HSE predicts that BaZnO2 (Cmcm) has an average volume per atom of 16 A^3/atom. When BaZnO2 (P3121) is measured, the volume is 16.84 Å³/atom (diffraction). PBE0 gives tetragonal KCaBN2 (I-4m2) an average volume per atom of 21 A^3/atom. r²SCAN+D3(BJ)-ATM gives beta-white P (at 0.5 GPa) an average volume per atom of 25 A^3/atom. Measurements on P (P-1) at ambient pressure find a volume of 26.47 Å³/atom (158 K, diffraction). rVV10 predicts that Si2TeS3 (Cm) has an average volume per atom of 28 A^3/atom. GGA-PBEsol gives orthorhombic MgHg2O3 (Immm) an average volume per atom of 13 A^3/atom. SevenNet-l3i5 (machine-learned potential) predicts that KIrSe2 (R3m) has an average volume per atom of 24 A^3/atom. GGA-PBEsol predicts that KTaN2 (I-42d) has an average volume per atom of 18 A^3/atom. PET-OMAD-S (machine-learned potential) gives monoclinic Ta3NbAs4 (C2) an average volume per atom of 17 A^3/atom. MS-B86bl predicts that tetragonal Mg4RhAg (P4/mmm) has an average volume per atom of 18 A^3/atom. r²SCAN gives trigonal Cd2ZnS3 (P3m1) an average volume per atom of 23 A^3/atom. r²SCAN+D3(BJ) predicts that ZnAl2SnO6 (P-3m1) has an average volume per atom of 11 A^3/atom. GGA-PBEsol predicts that B19 TiAu (Pmma) (ε_biax = -2% in the (100) plane) has an average volume per atom of 16 A^3/atom. Measurements on unstrained TiAu (Pm-3m) find a volume of 17.23 Å³/atom (diffraction).